Computed values

zinc-blende ZnSe(1 1 0) in No. 216, 8.0 Å thick film / TPSS / ionization potential 5.7 eV; vs experiment: ionisation energy 6.82 eV ((110) face)
In2Ga2AlP5 in No. 8, neutral P vacancy (site 4 of 5), 30-atom cell, chemical potentials of the pure elements / PBEsol / E_form 2.1 eV
MoB2 in No. 194 / PET-OMAD-S (machine-learned potential) / E_form -0.4 eV atom⁻¹; vs experiment: MoB2 (phase not stated): formation enthalpy -23 kcal/mol (298 K)
IrPt(10-10) in No. 166, 4.7 Å thick film / LDA / electronic DOS in a window of about ±0.2 eV centered on the Fermi energy 1.356 states/eV per atom
Ta2NbC3(1 0 0) in No. 12, 20.0 Å thick film / PBEsol / work function Φ 3.7 eV
PtCu6(1 0 0) in No. 12, 12.9 Å thick film / PBE / work function Φ 4.6 eV
RuBr3 in No. 193, neutral H at an interstitial site, supercell size: 24 atoms / PBE+D3(BJ) / maximum atomic displacement in the host lattice 0.173 angstrom
ordered Ta0.5Nb0.5N(1 0 0) in No. 44, 4.4 Å thick film / PBE / work function Φ 4.0 eV
CdCl2 in No. 166, atomically thin sheet, 2-layer stack / SCAN / effective mass of electrons 0.41 mₑ
ZrTiO4 in P2/c, neutral Ti vacancy, 36-atom cell / r2SCAN / M_tot per cell 4 μB / largest local magnetic moment (spin contribution) 0.745 μB
SnGe2SeTe2 in P3m1 / PBE / E_form -0.2 eV atom⁻¹
Ru2Si(1 0 0) in No. 62, 7.9 Å thick film / r2SCAN / electronic DOS in a window of about ±0.2 eV centered on the Fermi energy 0.706 states/eV per atom